DD-r2SCANH gives MgPSe3 (R-3) a calculated smallest valence-to-conduction band gap at the same k-point of 3.336 eV.
PBEsol predicts that ordered InTe$_{0.5}$Se$_{0.5}$ (#69) has a mean atomic volume of 28.6 Å³ per atom.
r2SCAN+D4 gives C$_{14}$H$_{10}$Al$_{2}$Cl$_{4}$O$_{4}$ (#2) a formation energy per atom of -0.68 eV per atom.
SevenNet-0 (machine-learned potential) predicts that PdNi6Cu3Sn2 (P-3m1) has a min. optical phonon freq. at Γ (imag. as negative) of 43.29 cm-1.
r²SCAN gives ordered Ga$_{0.25}$Al$_{0.75}$P$_{0.5}$Sb$_{0.5}$ (#38) a mean atomic volume of 24.6 Å³ per atom.
PBEsol predicts that Zr$_{3}$Pt$_{2}$Si$_{4}$ (#12) ((010) plane strained biaxially by +0.75%) has a reflectance at 589 nm of 53.09 %, a refractive index at 589 nm of 3.388, an imaginary part of the refractive index at 589 nm of 3.104, a refractive index at 193 nm of 2.002 and an imaginary part of the refractive index at 193 nm of 2.430.
r²SCAN gives Ba$_{2}$CdN$_{2}$ (#139) a mean atomic volume of 24.1 Å³ per atom.
SevenNet-l3i5 (machine-learned potential) predicts that YIn$_{2}$As$_{3}$ (#139) (remark: without LO-TO splitting) has a highest Γ-point phonon frequency of 162 cm-1.
r2SCAN-L predicts that Lu$_{2}$SnSe (#166) has a mean atomic volume of 25.8 Å³ per atom.
MS-PBEl predicts that Al$_{3}$B$_{4}$N$_{6}$As (#160) ((0001) plane strained biaxially by +1.6%) has a mean atomic volume of 9.3 Å³ per atom.
MACE-MPA-0 (machine-learned potential) gives Co$_{2}$Mn$_{3}$ (#12) (remark: not the ground state) a bulk elastic modulus of 123 GPa.
rVV10 predicts that VPt$_{2}$SSe$_{5}$ (#156) (with the lattice vectors of TaPt$_{2}$SSe$_{5}$) has a bulk elastic modulus of 35 GPa.
SOGGA predicts that VPd$_{5}$ (#65) ((100) plane strained biaxially by -2.4%) has a magnetization M of 0.03 μB per atom.
v2-sregTM gives Co$_{2}$S$_{3}$ (#167) (with the lattice vectors of Mn$_{2}$S$_{3}$) (remark: doubtful: the gap is so narrow that the bands may be crossed or inverted) a calculated smallest valence-to-conduction band gap at the same k-point of 0.395 eV.
DD-r2SCANH gives FrCrSe$_{2}$ (#166) a magnetization M of 0.75 μB per atom.
HSE06 predicts that PbZrO$_{3}$ (#11) (-2.4% uniaxial deformation along [010]) has a calculated band gap of 3.75 eV.
v2-sregTM gives Hf$_{2}$VSe$_{4}$Te$_{2}$ (#12) (at 6 GPa) a magnetization M of 0.17 μB per atom.
HSE06 predicts that BaCu$_{3}$InS$_{4}$ (#40) has a calculated smallest valence-to-conduction band gap at the same k-point of 2.104 eV and a 50th-percentile optical transition energy of 6.354 eV. In the lab, it shows a band gap of 2.02 eV (UV-vis diffuse reflectance).
rev-vdW-DF2 predicts that PoSe$_{2}$ (#166) has a mean atomic volume of 29.3 Å³ per atom.
r²SCAN gives Co$_{6}$Cu (#12) a formation energy per atom of 0.03 eV per atom.
PET-MAD-S 1.6 (machine-learned potential) predicts that SrPdO$_{3}$ (#194) has a mean atomic volume of 13.4 Å³ per atom.
r²SCAN gives BaSiO$_{3}$ (#19) ((001) plane strained biaxially by +1.2%) a lattice parameter along the a axis of 4.642 Å, a unit-cell parameter b of 5.685 Å, a unit-cell edge length c of 12.35 Å, a crystal density of 4.350 g/cm3, a mean nearest-neighbour distance of 1.819 Å and a shortest Ba nearest-neighbour distance of 2.615 Å. When BaSiO3 (P212121) is measured, a = 4.58, b = 5.611, c = 12.431 Å (XRD, on the paper's own axes). When unstrained BaSiO3 (P212121) is measured, the density is 4.4 g/cm³ (given as specific gravity).
r²SCAN predicts that MoNbCo$_{2}$Si$_{4}$ (#115) has a mean atomic volume of 12.8 Å³ per atom.
MACE-MPA-0 (machine-learned potential) gives BaZrPd2Sb2 (P-3m1) (-3% biaxial strain in the (0001) plane) a mean atomic volume of 24.4 Å³ per atom.